Simulation summary

## antifluorite Na₂Se
hybrid DFT (HSE06) results
calculated band gap: 2.8 eV

## hexagonal Y₂O₃ (P-3m1)
DFT (r2SCAN) results
hole mass (harmonic mean over directions): 0.928 m_e

## CrFeTe2 (Pmmn), 2 + 2 superlattice
DFT (PBEsol) results
volume: 19 Å³/atom

## MoZr₂HfN₄ (Cm)
SCAN results
remark: doubtful: it includes the strain energy of another functional's geometry
formation energy: -1.3 eV/atom

## SnZrSrBaO₆ (Pmmm), (1,1) superlattice
rigid-ion Morse (force field) results
volume: 14 Å³/atom

## SnS₂, sheet, bilayer, parallel stacking, S over S
PBE+D3(BJ) results
electron affinity: 5.3 eV

## Ga₂TeSe, sheet, bilayer, one layer rotated by 180°, Se at the hollow site
HSE06@PBE results
remark: doubtful
ionization energy: 5.1 eV

## Co2NiPdSi3Ge (Pm), 1 + 1 superlattice
MACE-MPA-0 (machine-learned potential) results
elastic Debye temperature: 451.7 K

## WSe₂, sheet
DFT (r2SCAN) results
calculated band gap: 1.7 eV

## MnBi2Te4, sheet
PBE+D3(BJ) results
ionization energy: 4.6 eV

## InTe, sheet, bilayer, one layer rotated by 180°, Te at the hollow site
PBE+D3 results
ionization energy: 5.0 eV

## CoIrRu₂ (I4/mmm)
MACE-MPA-0 (machine-learned potential) results
volume: 13 Å³/atom

## GaAlSc₂N₄ (Cm), (1,1) superlattice
DFT (PBEsol) results
formation energy: -1.4 eV/atom

## GaSb
DFT (r2SCAN) results
shear modulus (Hill average): 34.80 GPa
Young's modulus (Hill average): 85.82 GPa
elastic constant C11: 86.68 GPa
elastic constant C12: 37.02 GPa
elastic constant C44: 43.64 GPa
Poisson's ratio (Hill average): 0.233
expt.: shear modulus 34 GPa (polycrystal, 298 K), Young's modulus 88 GPa (zincblende, isotropic polycrystal average), C11 88.39 GPa (single crystal, 298 K), C12 40.33 GPa (cubic, single crystal, 298 K), C44 43.16 GPa (298 K, ultrasonic wave velocities), Poisson's ratio 0.248 (isotropic average of measured elastic constants)

## W₂N (R-3m)
DFT (PBEsol) results
formation energy: -0.2 eV/atom
expt.: W2N (Fm-3m): formation enthalpy -17 kcal/mol (298 K)

## GaSe, sheet
DFT (r2SCAN) results
remark: doubtful: it includes the strain energy of another functional's geometry
formation energy: -0.7 eV/atom

## MoS2, sheet, two layers, parallel, S over a hollow
MS2 results
remark: doubtful
electron affinity: 4.3 eV

## Ni
DFT (PBEsol) results
net magnetic moment: 0.6 μB/atom
expt.: saturation moment per atom 0.606 μB (fcc, 0 K)

## SnMg₂GeO₆ (Pm), (2,2) superlattice
DFT (LDA) results
remark: doubtful: it includes the strain energy of another functional's geometry
formation energy: -2.1 eV/atom

## NbHfSi₂C₄ (P3m1), (1,1) superlattice
DFT (PBEsol) results
density of states within about 0.4 eV of the Fermi level: 0.302 states/eV per atom

## Cu₃Ir (R-3m)
r2SCAN+rVV10 results
remark: doubtful: it includes the strain energy of another functional's geometry
formation energy: 0.1 eV/atom

## CoFeB₂ (Amm2)
PW91 results
remark: doubtful: it includes the strain energy of another functional's geometry
formation energy: -0.3 eV/atom

## Li₂NaRbSe₄ (P-6m2), (1,1) superlattice
PET-OMAD-S+D3(BJ) (machine-learned potential) results
volume: 23 Å³/atom

## GaInSe₂, sheet, bilayer, parallel stacking, Se over Se
HSEsol results
calculated smallest direct gap: 2.037 eV